compound, space group, system, functional, remark, result, measured
Li₂CdSiS₄, "I-4, tetragonal", -3% uniaxial strain along [001], PBE+D3(BJ), -, "strain energy E_s 1.530 meV per atom; uniaxial stress (+ tensile, − compressive) -0.748 GPa", -
Ga₂CO, "P3m1, trigonal", -, DFT-PBEsol, -, density of states within about 0.2 eV of the Fermi energy 0.123 states/eV per atom, -
InScGaAlO₆, "R3, rhombohedral", +1.5% uniaxial strain along [0001], DFT-PBEsol, -, average transverse strain -0.352 %, -
YInF₆, "P4/mmm, tetragonal", +0.75% biaxial strain in the (110) plane, DFT-r2SCAN, -, lattice parameter a 4.256 Å; unit-cell edge length c 8.533 Å; mass density 3.413 g/cm3; mean nearest-neighbour (NN) spacing 2.105 Å; d_min(In–first shell) 2.066 Å; maximum distance from In to its first-shell neighbors 2.128 Å, -
AgVO₃, "Fd-3m, cubic", on the lattice of AgTaO3, DFT-r2SCAN, -, mean nearest-neighbour (NN) spacing 2.094 Å; average V-site bond length (6 nearest neighbors) 1.936 Å, -
ordered W₀.₅Mo₀.₅S₀.₅Te₁.₅, "P3m1, trigonal", -1.2% biaxial strain in the (0001) plane, rev-vdW-DF2, -, lattice parameter a 3.399 Å; unit-cell edge length c 13.70 Å; mass density 8.418 g/cm3; mean nearest-neighbour (NN) spacing 2.629 Å; d_min(Mo–first shell) 2.447 Å; maximum distance from Mo to its first-shell neighbors 2.728 Å, -
Zr₂Nb₆C₃N₅, "P3m1, trigonal", +3% biaxial strain in the (0001) plane, PET-MAD-S 1.6 (machine-learned potential), -, average volume per atom 12.2 Å^3/atom, -
Y₃ScO₆, "R3, rhombohedral", -, DFT-r2SCAN, -, CBM effective mass 0.75 mₑ, -
Li2GeS3, Cc, -, r2SCAN+rVV10, -, CBM effective mass 1.12 mₑ, -
PbSnSSe, "Pmm2, orthorhombic", -2.25% biaxial strain in the (001) plane, DFT-PBE, -, minimum optical phonon frequency ω_min at the Γ point (imaginary modes negative) 43.91 cm⁻¹, -
LiCuSi, P-62m, -, DFT-PBE, -, calculated band gap E_g 0.00 eV, -
TlBiSe₂, "R-3m, rhombohedral", -, DFT-PBEsol, without LO-TO splitting, highest phonon wavenumber at q = 0 (without LO–TO splitting) 144 cm⁻¹, -
IrPd, "P-3m1, trigonal", -, DFT-PBE, -, density of states within about 0.2 eV of the Fermi energy 1.253 states/eV per atom, -
LuTlPI, R3m, -1.2% biaxial strain in the (0001) plane, HSE06@PBE, -, calculated direct band gap 3.063 eV, -
MoCo₂, "Fd-3m, cubic", on the lattice of NbCo2, DFT-PBEsol, -, total magnetic moment per atom 0.60 Bohr magnetons per atom, -
Cd4Hg2STe5, P3m1, -, DFT-PBE, -, lattice parameter a 4.617 Å; unit-cell edge length c 22.59 Å; mass density 6.056 g/cm3; mean nearest-neighbour (NN) spacing 2.795 Å; d_min(Cd–first shell) 2.564 Å; maximum distance from Cd to its first-shell neighbors 2.857 Å, -
CsNa2NiF5, P4/mbm, -, PBE+U, -, average volume per atom 16.2 Å^3/atom, -
TaMo, R-3m, +1.5% biaxial strain in the (0001) plane, DFT-PBEsol, doubtful, strain energy E_s 7.243 meV per atom, -
Cs₂RbTaSe₈, "I-42m, tetragonal", -, DFT (LDA), -, incompressibility 23 GPa, -
NaCl-type MgSe, -, -, HSE06@PBE, -, calculated band gap E_g 2.70 eV, "MgSe (zinc blende, F-43m): band gap 4.05 eV (300 K)"
CdFeO₂, "P4/mmm, tetragonal", -, DFT-PBE, -, density of states within about 0.2 eV of the Fermi energy 0.826 states/eV per atom; ⟨v_F⟩ 1.508 10⁵ m/s; spin polarization near E_F -98.13 %; largest atomic spin magnetic moment 3.534 Bohr magnetons, -
WReO₆, "Pmma, orthorhombic", "+3% uniaxial strain along [100], other dimensions held", DFT-PBEsol, -, mean nearest-neighbour (NN) spacing 1.894 Å; d_min(W–first shell) 1.887 Å; maximum distance from W to its first-shell neighbors 1.944 Å, -
PbF2, Fm-3m, -, GW (G0W0 from PBEsol), -, calculated direct band gap 6.580 eV, band gap 5.0 eV (cubic)
Ba₂ZrSnO₆, "P4/mmm, tetragonal", "at 8 GPa, started as P4/mmm", HSE06@PBE, -, calculated band gap E_g 5.83 eV, "BaZr0.5Sn0.5O3 (alloy, Pm-3m) at ambient pressure: band gap 4.2 eV (UV-vis diffuse reflectance at room temperature)"
MnZnSe₂, "C2/m, monoclinic", -, DFT-PBEsol, -, average volume per atom 18.6 Å^3/atom, -
Ca₂ScNbO₆, "P4/mmm, tetragonal", -, DFT-HSE06, -, calculated band gap E_g 2.58 eV, -
CdHgZnS3, P3m1, -2.4% biaxial strain in the (0001) plane, DFT-PBEsol, -, minimum optical phonon frequency ω_min at the Γ point (imaginary modes negative) 26.21 cm⁻¹, -
H₃Cu₂O₃Br, "R-3m, rhombohedral", -, DFT (LDA), -, density of states within about 0.4 eV of the Fermi energy 0.448 states/eV per atom, -
ordered NaAuTe₀.₅Se₀.₅, "Amm2, orthorhombic", -, PET-OMAD-S (machine-learned potential), doubtful; without LO-TO splitting, highest phonon wavenumber at q = 0 (without LO–TO splitting) 172 cm⁻¹, -
MgGeN₂, "R-3m, rhombohedral", "+2% biaxial strain in the (0001) plane, other dimensions held", DFT-PBEsol, without LO-TO splitting, highest phonon wavenumber at q = 0 (without LO–TO splitting) 637 cm⁻¹, -
PbS, -, sheet, DFT (LDA), -, valence band maximum below the vacuum level 4.64 eV, -
In₂AsN, "P-4m2, tetragonal", -1% biaxial strain in the (001) plane, PBE+D3(BJ), -, ⟨v_F⟩ 2.945 10⁵ m/s, -